Within PBE, the (100) face of AlCu (space group No. 12) (slab thickness = 8.6 Å) is found to have a work function of 4.41 eV.

In experiments on TiSe2 (normal phase, 2 trilayers, P-3m1), the band gap is 0.05 eV (few layers, film, 2 layers, 300 K, ARPES lineshape fitting). Within r²SCAN+rVV10, a sheet of 1T-titanium diselenide (3-layer stack) is found to have a theoretical band gap of 0.00 eV.

Ga4TeSeS2 (space group No. 8) was studied in r²SCAN+D3(BJ), where its lattice constant a equals 16.18 Å, its lattice constant b equals 3.756 Å, its lattice constant c equals 6.482 Å, its density equals 4.673 g/cm³, its mean distance to the nearest neighbour equals 2.424 Å and its β of the conventional cell equals 97.51 °.

Within r2SCAN, Sb replacing Te (SbTe) in zinc-blende mercury telluride (1/16 substitution) is found to have a theoretical gap between filled and empty levels of 0.000 eV.

Within PBE, the (11-20) face of PtAs2 (platinum diarsenide) (space group No. 164) (slab thickness = 9.0 Å) is found to have a density of states within about 0.2 eV of the Fermi level of 0.587 states/eV per atom.

The (100) face of CuBiOTe (space group No. 129) (slab thickness = 8.0 Å) was studied in PBE+D3, where its electron affinity equals 3.69 eV.

Within HSE06@PBE, Zn2SnGeO6 (space group No. 146) is found to have a theoretical widest gap near the Fermi level of 3.910 eV and a theoretical gap between filled and empty levels of 3.910 eV.

Within PET-OMAD-S (machine-learned potential), the (010) surface of TiIrO4 (space group Cmmm) (13.0 Å film) is found to have a surface energy of 0.88 J/m2.

In experiments on Si0.5Ge0.5 (alloy, amorphous), the optical gap is 1.45 eV (film, hydrogenated a-Si,Ge:H, about 50 at.% Ge, glow discharge, Tauc plot). Within PBE, zinc-blende SiGe (space group No. 216) is found to have a theoretical widest gap near the Fermi level of 0.666 eV and a theoretical gap between filled and empty levels of 0.666 eV.

Within PBE, the (010) face of CrAs (chromium arsenide) (space group No. 62) (slab thickness = 5.4 Å) is found to have a work function of 4.55 eV.

Within rev-vdW-DF2, a sheet of Hf3ZrS8 (space group P2/m) (1 layer) is found to have a theoretical band gap of 1.19 eV.

The (100) face of TaSiAs (space group No. 129) (slab thickness = 10.4 Å) was studied in PBEsol, where its work function equals 4.54 eV.

Pt3S2Se4 (space group No. 12) was studied in PBEsol, where its volume equals 19.1 Å³/atom.

When TaC (Fm-3m) is measured, the work function is 3.7 eV (vacuum work function). The (110) face of rock-salt tantalum carbide (space group No. 225) (slab thickness = 6.3 Å) was studied in LDA, where its work function equals 4.23 eV.

A neutral Pb-on-S antisite (4-fold site) in PbZnS2 (space group P63mc) (32-atom cell) was studied in PBEsol0, where its theoretical widest gap near the Fermi level equals 0.254 eV and its theoretical gap between filled and empty levels equals 0.000 eV.

Within PBEsol, a neutral vacancy on the N sublattice (VN) (site 1 of 2) in Sc4AlInN6 (space group No. 12) (supercell of 48 atoms) is found to have a theoretical widest gap near the Fermi level of 0.635 eV and a theoretical gap between filled and empty levels of 0.000 eV.

In experiments on NiO (R-3m), the band gap is 4.0 eV (powder, O K-edge x-ray emission and absorption). NiO (nickel oxide) (space group No. 166) was studied in TPSS, where its theoretical widest gap near the Fermi level equals 1.351 eV and its theoretical gap between filled and empty levels equals 1.351 eV.

The (010) face of GeSi2N4 (space group No. 11) (slab thickness = 7.4 Å) was studied in HSE06@PBE, where its theoretical band gap equals 2.34 eV.

The (0001) face of MnCu2 (space group No. 164) (slab thickness = 12.5 Å) was studied in LDA (remark: doubtful), where its density of states within about 0.2 eV of the Fermi level equals 1.144 states/eV per atom.

Within PBEsol, Heusler VFe2Al is found to have a formation energy of -0.48 eV/atom.

Within PET-MAD-S 1.6 (machine-learned potential), Si3GeP4Br4 (space group No. 5) (remark: doubtful: it includes the strain energy of another functional's geometry) is found to have an energy of mixing from SiPBr and GePBr in the Ima2 structure of -13.20 meV/atom.

W3Mo2 (space group C2/m) was studied in PBE, where its lattice constant a equals 13.09 Å, its lattice constant b equals 4.486 Å, its lattice constant c equals 2.747 Å, its density equals 15.45 g/cm³, its mean distance to the nearest neighbour equals 2.746 Å and its β of the conventional cell equals 97.97 °.

Within PBE+U, BaSrZrTiO6 (space group F-43m) is found to have a bulk modulus of 155 GPa.

Within PBE+D3(BJ), a sheet of InGaSe2 (space group P-3m1) (3 layers) (remark: doubtful) is found to have an electron affinity of 4.64 eV.

Within PBE, ScCu2AlO4 (space group No. 10) is found to have a theoretical widest gap near the Fermi level of 1.953 eV and a theoretical gap between filled and empty levels of 1.953 eV.

A neutral vacancy on the Ru sublattice (VRu) in MoRu3 (space group No. 194) (24-atom cell, Mo-rich growth conditions) was studied in PET-OMAD-S (machine-learned potential), where its formation energy equals 2.82 eV.

CuAg3O2 (space group No. 166) was studied in PBE, where its volume equals 17.2 Å³/atom.

Ba4HfTiZr2O12 (space group No. 139) was studied in PBEsol (remark: doubtful), where its electron effective mass equals 0.70 m_e.

The (001) face of α-cristobalite germanium dioxide (space group No. 92) (slab thickness = 7.3 Å) was studied in LAK, where its ionization potential equals 8.49 eV.

Within PET-OMat-S (machine-learned potential), the (110) face of full-Heusler FeCo2Ge (slab thickness = 4.1 Å) is found to have a surface energy of 1.64 J/m2.

Within r²SCAN+D3(BJ), the (10-10) face of wurtzite magnesium selenide (space group No. 186) (slab thickness = 18.3 Å) is found to have an electron affinity of 3.31 eV.

The (111) face of TaRu3 (space group No. 221) (slab thickness = 8.9 Å) was studied in PBEsol, where its work function equals 4.84 eV.